DFT results

When Bi2SiTe5 (P-1) is calculated with r2SCAN+rVV10, the cell volume per atom is 34.9 A^3/atom.

We ran r²SCAN on Ca2La3Ge5 (Cmcm) and found that its cell volume per atom is 26.1 A^3/atom.

When Mn3Ba3O7 (Cc) is calculated with r²SCAN, the cell volume per atom is 15.3 A^3/atom.

When LiMn2O4 (P41) is calculated with r2SCAN+U, the cell volume per atom is 10.1 A^3/atom. When LiMn2O4 (Fd-3m) is measured, the volume is 10.01 Å³/atom (diffraction).

When Fe2NiSiO6 (P-1) is calculated with r2SCAN+U, the cell volume per atom is 10.5 A^3/atom.

We ran r2SCAN+U on NiRuO4H (Pm) and found that its cell volume per atom is 9.1 A^3/atom.

We ran r2SCAN+rVV10 on AlCdGeAs3 (I-42d) and found that its cell volume per atom is 24.1 A^3/atom.

When Na4SiTe4 (P-43m) is calculated with SCAN, the cell volume per atom is 30.4 A^3/atom.

We ran r²SCAN on ScZnO2 (R3m) and found that its cell volume per atom is 12.5 A^3/atom.

We ran r²SCAN on GeW2O6 (I4/mmm) and found that its cell volume per atom is 17.9 A^3/atom.

When AlGe (Cmcm) is calculated with r²SCAN, the cell volume per atom is 20.8 A^3/atom.

When SbSe3 (R-3) is calculated with r2SCAN+rVV10, the cell volume per atom is 28.8 A^3/atom.

We ran r²SCAN on AlNbO3 (C2/m) and found that its cell volume per atom is 10.3 A^3/atom.

When Sc4Si3 (P1) is calculated with r²SCAN, the cell volume per atom is 19.4 A^3/atom.

We ran r²SCAN on ScGeNbO6 (P-1) and found that its cell volume per atom is 10.7 A^3/atom.

When Al3MgGeN5 (P21) is calculated with r²SCAN, the cell volume per atom is 10.9 A^3/atom.

When RuGa2O5 (R-3m) is calculated with r²SCAN, the cell volume per atom is 11.4 A^3/atom.

When ordered Rb0.75Na0.25Fe3O5 (F23) is calculated with r2SCAN+U, the cell volume per atom is 15.9 A^3/atom.

We ran r2SCAN+U on Sr2YMnO5 (C2/m) and found that its cell volume per atom is 14.2 A^3/atom.

When HfTa2C2 (R-3m) (no spin) is calculated with r²SCAN, the cell volume per atom is 13.3 A^3/atom.

We ran r²SCAN on OsFeY (Cmcm) and found that its cell volume per atom is 17.4 A^3/atom.

When SrW5Si3 (Pmma) is calculated with r²SCAN, the cell volume per atom is 17.8 A^3/atom.

We ran r²SCAN on GeNb2O5 (P-1) and found that its cell volume per atom is 15.1 A^3/atom.

When ZrMgN2 (R-3m) is calculated with r²SCAN, the cell volume per atom is 11.5 A^3/atom.

When TiNiTe4 (P2/c) is calculated with r2SCAN+rVV10, the cell volume per atom is 25.8 A^3/atom.

When CuScS2 (P63/mmc) is calculated with r²SCAN, the cell volume per atom is 21.7 A^3/atom. Experimentally, CuScS2 (P3m1) has a volume of 18.40 Å³/atom (diffraction).

We ran r²SCAN on lithium pertechnetate (LiTcO4) (F-43m) and found that its cell volume per atom is 24.8 A^3/atom.

We ran r²SCAN on Fe13Mn3 (Amm2) and found that its cell volume per atom is 12.1 A^3/atom.

When Ge3MoN4 (P-1) is calculated with r²SCAN, the cell volume per atom is 14.1 A^3/atom.

When IrFe2Li3As3 (Pmmn) is calculated with r²SCAN, the cell volume per atom is 15.6 A^3/atom.

We ran r²SCAN on RbLi(NO3)2 (Pc) and found that its cell volume per atom is 14.3 A^3/atom.

When Cu7LaO12 (Im-3) is calculated with r2SCAN+U, the cell volume per atom is 9.8 A^3/atom.